First-principles data

Crystal  Space group  System  Method  Remark  Result  measured
LaTaO4  P-4m2  on the lattice of YTaO4  HSE06@PBE  -  theoretical energy gap 3.57 eV  -
α-quartz silicon(IV) oxide  -  -  rev-vdW-DF2  -  bulk modulus K 46 GPa  bulk modulus 38 GPa (α-quartz)
Zn2SnGeO6  R3  +2.4% biaxial strain in the (0001) plane, other dimensions held  LDA  -  average in-plane stress (tensile positive) 11.07 GPa  -
Ba2TiSi2O8  #100  -  GGA-PBE  -  average volume per atom 15.1 Å³ per atom  volume 16.17 Å³/atom (diffraction)
SnMgSeTe  #156  -  RPBE  -  ΔE_f -0.59 eV per atom  -
NiFe2  Fm-3m  -  GGA-PBE  -  net spin moment 2.15 μB/atom  -
Ni2AlO4  Fd-3m  -  HSE  -  theoretical energy gap 0.00 eV  -
titanium(IV) selenide (TiSe2)  -  ultrathin sheet  WC  -  density of states within about 0.2 eV of the Fermi energy 0.328 states/eV per atom  -
TaWMo2Te8  #156  -  LDA  doubtful: it includes the strain energy of another functional's geometry  ΔE_f -0.19 eV per atom  -
ordered W0.5Mo0.5S1.5Se0.5  #156  -  PBE+D3(BJ)  -  average volume per atom 17.9 Å³ per atom  -
Mg2CoB2O6  #58  -  PBE+U  -  net spin moment 0.27 μB/atom  -
IrPtCu6  #187  -  LAK  -  density of states within about 0.2 eV of the Fermi energy 0.545 states/eV per atom  -